Simulation summary

cubic K2SiF6 (Fm-3m) by PBE0 → calculated smallest direct band-gap energy Eg,dir 10.38 eV, density 2.66 g/cc, decomposition energy (negative if stable) -64 meV atom⁻¹; vs experiment: optical gap = 9.6 eV (powder, 7.3 K, exciton peak in synchrotron VUV luminescence excitation spectrum), density = 2.666 g/cm³ (cubic, 290 K)
BaClF (barium chlorofluoride) (F-43m) by r²SCAN0 → calculated smallest direct band-gap energy Eg,dir 8.70 eV, density 3.93 g/cc, decomposition energy (negative if stable) 270 meV atom⁻¹; vs experiment: BaClF (phase not stated): density = 4.51 g/cm³ (291 K, tetragonal)
BaMgCl4 (I41/a) by HSE06 hybrid DFT → calculated smallest direct band-gap energy Eg,dir 6.77 eV
Cu6Zn3As4S12 (R3) by HSE06 hybrid DFT → calculated smallest direct band-gap energy Eg,dir 1.79 eV
Na2AuSbS4 (I-42m) by r2SCAN meta-GGA → calculated smallest direct band-gap energy Eg,dir 1.15 eV
CsTiO2 (P1) by HSE06 hybrid DFT → calculated smallest direct band-gap energy Eg,dir 1.46 eV, density 4.51 g/cc
Eu2SiO4 (europium(II) orthosilicate) (Fddd) by r2SCAN meta-GGA → calculated smallest direct band-gap energy Eg,dir 0.25 eV; vs experiment: Eu2SiO4 (P21/c): band gap = 2.5 eV (295 K, optical absorption edge)
CdGe2I6 (Pm) by r²SCAN+D4 → calculated smallest direct band-gap energy Eg,dir 1.46 eV
Cs2RbPtAu (P3m1) by HSEsol → calculated smallest direct band-gap energy Eg,dir 1.52 eV, density 6.06 g/cc, decomposition energy (negative if stable) 141 meV atom⁻¹
NaCuTe (I4mm) by r²SCAN+rVV10 → calculated smallest direct band-gap energy Eg,dir 1.29 eV
Cs2PtS2 (Immm) by HSE06 hybrid DFT → calculated smallest direct band-gap energy Eg,dir 2.74 eV
KNaPb2Se3 (Cc) by HSE06 hybrid DFT → calculated smallest direct band-gap energy Eg,dir 1.96 eV
BaTiO3 (C2221) by r2SCAN meta-GGA → calculated smallest direct band-gap energy Eg,dir 2.51 eV; vs experiment: BaTiO3 (tetragonal, P4mm): smallest direct gap = 3.13 eV (single crystal, 298 K, from k^2 extrapolation, optical absorption edge)
LaLuGe2Cl14 (P3) by HSEsol → calculated smallest direct band-gap energy Eg,dir 6.02 eV, density 2.30 g/cc, decomposition energy (negative if stable) 33 meV atom⁻¹
CrVS4 (C2/m) by r2SCAN meta-GGA → calculated smallest direct band-gap energy Eg,dir 1.07 eV
Ba2PbCl6 (P31c) by HSE06 hybrid DFT → calculated smallest direct band-gap energy Eg,dir 4.82 eV